According to r2SCAN meta-GGA, orthorhombic LiAgNi2F6 (Immm) has a cell volume per atom of 11.2 Å^3/atom.
According to r2SCAN meta-GGA, Ca3La2Pb3 (P63/mcm) has a cell volume per atom of 35.1 Å^3/atom.
At the r²SCAN+rVV10 level, orthorhombic TaCCl (Pmmn) shows a cell volume per atom of 18.3 Å^3/atom.
According to r²SCAN+rVV10, rhombohedral Rb2NdScSe4 (R-3m) has a cell volume per atom of 30.0 Å^3/atom.
According to r²SCAN+U, monoclinic NiCr2O7 (P2_1) has a cell volume per atom of 14.9 Å^3/atom.
According to DFT (PBE), orthorhombic Er3Cu4Sn4 (Immm) has a cell volume per atom of 20.6 Å^3/atom.
At the DFT (PBE) level, tetragonal LaMn2As2 (I4/mmm) shows a cell volume per atom of 19.6 Å^3/atom.
At the r²SCAN+rVV10 level, Cs2CuF6 (I4/mmm) shows a cell volume per atom of 19.0 Å^3/atom. As measured, Cs2CuF6 (Fm-3m) has a volume of 19.41 Å³/atom (diffraction).
According to r2SCAN meta-GGA, cubic Ba2CePtO6 (Fm-3m) has a cell volume per atom of 15.0 Å^3/atom. In the lab, Ba2CePtO6 (Fm-3m) shows a volume of 14.86 Å³/atom (diffraction).
According to r²SCAN+D4, CO2 (P-3m1) has a cell volume per atom of 21.0 Å^3/atom. Experiment gives CO2 (Pa-3) a volume of 14.82 Å³/atom (150 K, diffraction).
At the r2SCAN meta-GGA level, AlSiO2(PO4) (I222) shows a cell volume per atom of 18.9 Å^3/atom.
At the DFT (PBEsol) level, trigonal LiV4S8 (P-3m1) shows a cell volume per atom of 16.6 Å^3/atom.